DFT results

vacancy-ordered double perovskite Cs2PtCl6 (Fm-3m), +0.5% uniaxial strain along [111] by PET-MAD-S 1.6 (machine-learned potential) -> volume per atom 30.8 Å³/atom; vs experimental value: unstrained Cs2PtCl6 (Fm-3m): volume = 29.35 Å³/atom (diffraction)
orthorhombic ordered Cd₀.₂₅Zn₀.₇₅Te (#38), uniaxially strained by +2.4% along [001], zero transverse strain by PBE -> E(ε) − E(0) 2.980 meV atom⁻¹, σ_uniaxial (tensile > 0) 1.363 GPa
cubic Ba₂SnTiO₆ (#225), biaxial ε∥ = -2%, (001) plane by PBE -> volume per atom 13.4 Å³/atom
Nb₂GaC MAX phase (#194) by AM05 (remark: doubtful: it includes the strain energy of another functional's geometry) -> heat of formation -0.63 eV atom⁻¹
orthorhombic ordered W₀.₆Mo₀.₄Si₂ (#69) by PET-MAD-S 1.6 (machine-learned potential) -> compression modulus 198 GPa
orthorhombic TaTi₂VSi₄ (#47), in the ZrTi₂VSi₄ lattice by PBE (remark: doubtful: the average over energy may be far from the value at the Fermi level itself, and can even change the other way) -> density of states within about 0.2 eV of the Fermi energy 0.615 states/eV per atom
Ga3P2As (P3m1) by GFN1-xTB (tight binding) -> volume per atom 23.0 Å³/atom
FeBr₂, two-dimensional crystal, +1% equibiaxial in-plane strain by LDA -> vacuum work function 5.09 eV